First-principles data

formula	space group	system	experiment	theory	result
trigonal zirconium molybdate	P-3m1	-	ZrMo2O8 (phase not stated): density = 3.9 g/cm³	r2SCAN	density 3.71 g/cc; energy relative to the most stable decomposition products 6 meV/atom; cohesive energy 6.14 eV/atom
rocksalt indium nitride	-	compare: structure	InN (P63mc): volume = 15.39 Å³/atom (diffraction), formation enthalpy = -4.8 kcal/mol (298 K)	PBEsol	V<sub>PBEsol</sub> 12.54 Å3/atom; E<sub>f</sub> (PBEsol) 0.167 eV/atom
hexagonal Ge1 Pa1 Pt1	P6<sub>3</sub>mc	-	-	r2SCAN	net magnetization 0.00 Bohr magnetons per atom
LiLa2FeO6	R-3	-	-	r2SCAN+rVV10	calculated smallest direct gap 1.48 eV
Mn7MoO12	R3m	-	-	r2SCAN	calculated bandgap 0.00 eV
tetragonal Al1 In1 Na2 Te4	I-4	-	-	r2SCAN	formation energy per atom -0.80 eV/atom
hexagonal As1 Ba1 K1	P6<sub>3</sub>/mmc	-	-	r2SCAN	r2SCAN electronic dielectric constant 7.16
monoclinic bismuth chromite	-	-	volume = 11.77 Å³/atom (50 K, diffraction)	r2SCAN	atomic volume 11.8 Å3/atom
Li4Pd2PbSi	P-4m2	-	-	r2SCAN	calculated bandgap 0.00 eV
cubic Ca1 O6 Sr2 Te1	Fm-3m	-	Ca1 O6 Sr2 Te1 (P21/c): volume = 13.91 Å³/atom (diffraction)	r2SCANh	atomic volume 13.9 Å3/atom
LuYSeF4	R3m	-	-	r2SCAN	density 7.11 g/cc; energy relative to the most stable decomposition products 51 meV/atom; cohesive energy 5.92 eV/atom
orthorhombic Br2 Cl1 Pb1 Tl1	Cmcm	-	-	r2SCAN+rVV10	formation energy per atom -1.13 eV/atom
orthorhombic Ca2 Si3 Tb3	Cmcm	-	-	r2SCAN	atomic volume 25.9 Å3/atom
orthorhombic inverse perovskite Ca<sub>3</sub>GeO	Pnma	-	-	PBE	density 3.26 g/cc; energy relative to the most stable decomposition products -14 meV/atom; cohesive energy 4.08 eV/atom
NaAlV3O8	Cm	-	-	r2SCAN+U	density 3.96 g/cc
Li11Sr2Ga6	R-3m	-	-	r2SCAN	density 3.07 g/cc; energy relative to the most stable decomposition products 48 meV/atom; cohesive energy 2.27 eV/atom; electronic DOS g(E<sub>F</sub>) 0.33 per eV per atom